Computed values

eulytite (Bi4Si3O12), Pt_Bi, 1 in 8 by HSE -> lattice constant a 10.28 angstrom, mean dopant–neighbour distance over the 3 closest atoms 2.017 angstrom, lattice volume change on a per-atom basis -2.325 %
SrRuCoAs2 (I-4m2) by HSEsol -> DOS near EF (about ±0.4 eV) 0.286 states/eV per atom
fcc Ni (110) surface, 12.2 Å film by PET-OMat-S (machine-learned potential) -> specific surface energy 2.45 J/m2 [lab value: Ni (Fm-3m): mean surface energy = 1.82 J/m²]
tetragonal CsLiHgSe2 (I-4m2) by DSH -> calculated largest energy gap near the Fermi level 2.327 eV, calculated electronic gap between occupied and empty levels 2.327 eV
IrRh4, thin (110)-oriented layer, about 8 Å thick ({210} on the underlying cubic axes), with Co for the outermost Rh by mBEEF -> magnetic moment per atom 0.46 μB per atom
tetragonal Zr2PtGa2 (100) surface (P4/mbm), 6.5 Å film by HSE -> work function Φ 3.55 eV
trigonal SnPt3Se8 (P-3m1), Nb_Pt (site 1 of 2), 1 in 9 by optB88-vdW (remark: doubtful: it includes the strain energy of another functional's geometry) -> energy of substitution -0.42 eV
Sn3S4Se2 (C2/m), sheet, 1 layer by LDA (remark: doubtful: it includes the strain energy of another functional's geometry) -> E_form -0.42 eV atom⁻¹
cubic Ti3Zn2N (001) surface (P4_132), 5.1 Å film by r²SCAN -> mean NN distance 2.138 angstrom, film thickness measured between the outermost atomic centers 4.478 angstrom, minimum interatomic distance 1.853 angstrom
monoclinic Ag2HgBr2I2 (C2), Zn_Ag (site 1 of 2), 1 in 10 by GGA-PBEsol -> energy of substitution -0.09 eV
monoclinic Sr2AuIn3 (Cm) by GGA-PBEsol (remark: without LO-TO splitting) -> highest phonon wavenumber at q = 0 (without LO–TO splitting) 150 cm-1
monoclinic Cu2SnTe3 (Cm), Zn_Cu, 1 in 10 by LDA -> DOS near EF (about ±0.4 eV) 0.336 states/eV per atom
Ir7Co (Fm-3m) by GGA-PBEsol -> DOS near EF (about ±0.4 eV) 1.138 states/eV per atom, spin polarisation near the Fermi level 8.75 %, maximum local spin moment 1.309 μB
rhombohedral Mn3C2 (0001) surface (R-3c), 8.8 Å film by LDA -> work function Φ 5.41 eV
Pb2HfSnO6 (R3) by HSE -> calculated largest energy gap near the Fermi level 4.082 eV, calculated electronic gap between occupied and empty levels 4.082 eV
orthorhombic NbCo2B2 (010) surface (Cmc2_1), 4.7 Å film by r²SCAN -> work function Φ 4.51 eV
LaY4Se5 (R-3m) by r²SCAN -> DOS near EF (about ±0.4 eV) 0.493 states/eV per atom
monoclinic Ca4IrPt (001) surface (C2/c), 5.2 Å film by r²SCAN -> calculated energy gap 0.00 eV
monoclinic Nb3WS8 (Cm), Ta_Nb (site 2 of 3), 1 in 9 by rVV10 -> lattice constant a 5.770 angstrom, b lattice parameter 3.332 angstrom, c lattice constant 24.51 angstrom, mean dopant–neighbour distance over the 6 closest atoms 2.488 angstrom, lattice volume change on a per-atom basis 0.014 %
hexagonal NiSn (P6/mmm) by r²SCAN -> average volume per atom 17.0 Å³ per atom [lab value: NiSn (P63/mmc): volume = 18.18 Å³/atom (diffraction)]
NaAg3TiTe4 (P-43m), Hg substituting for Ag, 1 in 12 by r2SCAN+rVV10 -> total magnetic moment per cell 1 μB, maximum local spin moment 0.495 μB
rhombohedral Zn2In2S5 (R3m), Ga_Zn (site 1 of 2), 1 in 8 by r2SCAN+D3(BJ) -> lattice constant a 3.880 angstrom, c lattice constant 45.62 angstrom, mean dopant–neighbour distance over the 4 closest atoms 2.384 angstrom, lattice volume change on a per-atom basis 1.321 %
trigonal Sc3As2S (10-10) surface (P-3m1), 9.8 Å film by HSE -> calculated energy gap 0.00 eV
orthorhombic Pt3Ni (110) surface (Pmmm), 4.4 Å film by r2SCAN+rVV10 -> work function Φ 5.54 eV